Q: What does DFT (r2SCAN) give for KBiCo₂O₆ (P312)?
A: The volume is 14.9 Å³/atom.

Task: estimate the DFT (r2SCAN) result for Ac2AuSi (Amm2).
Answer: volume 30.3 Å³/atom

Q: What does r²SCAN+rVV10 give for α-PtO2 (P-3m1)?
A: The volume is 11.3 Å³/atom.

Task: estimate the r²SCAN+rVV10 result for ScNbN2Br2 (P2/c).
Answer: volume 20.2 Å³/atom

Q: What does BEEF-vdW give for Eu₂TeF₂ (I4/mmm)?
A: The volume is 23.5 Å³/atom.

Task: estimate the DFT (r2SCAN) result for BaSrCu₄ (P6/mmm).
Answer: volume 23.1 Å³/atom

Q: What does DFT (r2SCAN) give for Nb₃V₂GeSi₂ (Cmcm)?
A: The volume is 14.9 Å³/atom.

When Cs3Sb2I9 (P-3m1) is measured, the volume is 46.04 Å³/atom (diffraction).
Q: What does r²SCAN+rVV10 give for 2D layered perovskite Cs₃Sb₂I₉?
A: The volume is 45.1 Å³/atom.

Q: What does r²SCAN+rVV10 give for CsZnCl₃ (P6₃/mmc)?
A: The volume is 26.6 Å³/atom.

Q: What does DFT (r2SCAN) give for TbPtAl₂ (Cmcm)?
A: The volume is 19.1 Å³/atom.

Task: estimate the DFT (r2SCAN) result for Sc₂Ni₂SnSb (P-4m2).
Answer: volume 19.0 Å³/atom

Q: What does DFT (r2SCAN) give for Al₃BO₆ (Pmn2₁)?
A: The volume is 8.4 Å³/atom.